When rhombohedral In4HgAs4Te [R3m] is calculated with HSE06 hybrid DFT, the V/N is 30 Å3/atom.
We ran PET-OMat-S (machine-learned potential) on Na3Ca3AsSb2 [P-62m] and found that its V/N is 28 Å3/atom.
We ran r2SCAN+D3(BJ)-ATM on tetragonal ordered Hf0.25Ti0.75Sn2 [P422] and found that its V/N is 23 Å3/atom.
We ran HSE06 hybrid DFT on rhombohedral YSr2 [R-3m] and found that its V/N is 47 Å3/atom.
When tetragonal LiAgSrSi2 [I-4m2] is calculated with HSE06 hybrid DFT, the V/N is 20 Å3/atom.
When AlSeCl7 [P1] (at 6 GPa) is calculated with rVV10, the V/N is 22 Å3/atom. In experiments on AlSeCl7 (P1) at ambient pressure, the volume is 28.02 Å³/atom (diffraction).
We ran PET-OMat-S (machine-learned potential) on Cd2Hg2ZnSe5 [R3m] (+1.2% biaxial strain in the (10-10) plane) and found that its V/N is 29 Å3/atom.
When γ-CuBr [F-43m] is calculated with HSE06 hybrid DFT, the V/N is 24 Å3/atom. As measured, CuBr (F-43m) has a volume of 23.09 Å³/atom (diffraction).